Calculated properties

According to OFR2, monoclinic SnTiTe6 in Pm has a DOS within ~0.2 eV of E_F of 0.520 states/eV per atom.

According to r2SCAN-L, orthorhombic Pd2Ta in Cmcm ((001) in-plane biaxial strain of +0.8%) has a DOS within ~0.2 eV of E_F of 0.544 states/eV per atom.

At the WC level, BaPdSbO6 in P312 shows a DOS within ~0.2 eV of E_F of 0.806 states/eV per atom.

At the HSE06 hybrid DFT level, cubic GaAlCr6N2 in Fm-3m shows a DOS within ~0.2 eV of E_F of 0.640 states/eV per atom.

According to DFT-LDA, orthorhombic W5Ti3 in Cmmm has a DOS within ~0.2 eV of E_F of 1.244 states/eV per atom.

At the HISS+SOC level, orthorhombic PbSn3Co2 in Fmm2 (6 GPa) shows a DOS within ~0.2 eV of E_F of 0.286 states/eV per atom.

At the BEEF-vdW level, hexagonal TaSiC2 in P63mc shows a DOS within ~0.2 eV of E_F of 0.379 states/eV per atom.

According to DFT (PBEsol), rhombohedral AuAgLa2 in R3m has a DOS within ~0.2 eV of E_F of 1.300 states/eV per atom, a Fermi-surface average of v_F of 1.793 10⁵ m/s, an elastic constant C11 of 53.69 GPa, an elastic constant C12 of 48.29 GPa, an elastic constant C13 of 56.38 GPa and an elastic constant C33 of 71.95 GPa.

According to r2SCAN+rVV10, orthorhombic FeB in Cmcm has a DOS within ~0.2 eV of E_F of 0.468 states/eV per atom, a Fermi-surface average of v_F of 3.902 10⁵ m/s, a degree of spin polarisation around E_F of -48.64 % and a maximum spin magnetic moment on a single atom of 2.033 μ_B. When FeB (Pnma) is measured, the ordered moment is 1.1 μB (for Fe, 4 K, magnetisation).

According to HSE06 hybrid DFT, SnTe in P42/mmc (on the lattice of PtTe) (remark: doubtful) has a DOS within ~0.2 eV of E_F of 0.512 states/eV per atom.

At the mBEEF level, rhombohedral Cu3AuMg2 in R-3m shows a DOS within ~0.2 eV of E_F of 0.411 states/eV per atom.

At the SCAN+rVV10 level, trigonal Zn2BaSi2 in P-3m1 shows a DOS within ~0.2 eV of E_F of 0.560 states/eV per atom.

At the BEEF-vdW level, PdTa2S4Se2 in C2/m shows a DOS within ~0.2 eV of E_F of 0.167 states/eV per atom.

According to DFT-LDA, cubic Ti3Sb in Pm-3m has a DOS within ~0.2 eV of E_F of 1.493 states/eV per atom and a Fermi-surface average of v_F of 2.278 10⁵ m/s.

According to r2SCAN+SOC, tetragonal ZrY2P3 in I4/mmm ((001)-plane biaxial strain: +1%, cell clamped out of plane) has a DOS within ~0.2 eV of E_F of 0.260 states/eV per atom, an elastic strain energy of 3.593 meV per atom and an average of the two in-plane principal stresses (tension taken as positive) of 2.652 GPa.

According to DFT-LDA, hexagonal Ni5Pt in P-6m2 (at the lattice parameters of CoNi5) has a DOS within ~0.2 eV of E_F of 1.797 states/eV per atom, a degree of spin polarisation around E_F of -76.96 % and a maximum spin magnetic moment on a single atom of 0.606 μ_B.

At the DFT (PBEsol) level, Pd5AuIn2 in I4/mmm (remark: doubtful: the average over energy may be far from the value at the Fermi level itself, and can even change the other way) shows a DOS within ~0.2 eV of E_F of 0.550 states/eV per atom.

At the HSE06 hybrid DFT level, orthorhombic Au3SeF2 in Immm shows a DOS within ~0.2 eV of E_F of 0.156 states/eV per atom.

According to r2SCAN+SOC, monoclinic YN2 in C2/c has a DOS within ~0.2 eV of E_F of 0.481 states/eV per atom.

At the OFR2 level, BaPdO3 in Pm-3m shows a DOS within ~0.2 eV of E_F of 1.094 states/eV per atom and a structural energy difference relative to the P63mc form of 148.3 meV per atom.

According to HSE06 hybrid DFT, FeNi2ZnN in P4/mmm has a DOS within ~0.2 eV of E_F of 0.253 states/eV per atom and a degree of spin polarisation around E_F of 1.91 %.

According to r2SCAN meta-GGA, rhombohedral Cu2Pt3 in R-3m (4 GPa) (remark: doubtful: the average over energy may be far from the value at the Fermi level itself, and can even change the other way) has a DOS within ~0.2 eV of E_F of 0.755 states/eV per atom.

According to r2SCAN+SOC, SrLa2Hg3 in P4/mmm (+1.5% shear strain between [100] and [001]) has a DOS within ~0.2 eV of E_F of 0.914 states/eV per atom, an elastic strain energy of 0.479 meV per atom and a shear stress τ of 0.345 GPa.

According to r2SCAN meta-GGA, tetragonal Cu3YP in P4mm has a DOS within ~0.2 eV of E_F of 0.325 states/eV per atom, a direction-averaged Drude plasma frequency of 4.430 eV, a Drude ħω_p (ab-plane component) of 4.277 eV, a c-axis unscreened plasma energy of 4.721 eV, a bulk resistivity × MFP, directional mean of 16.65 10⁻¹⁶ Ω m² and a (ρλ)_ab of 16.31 10⁻¹⁶ Ω m².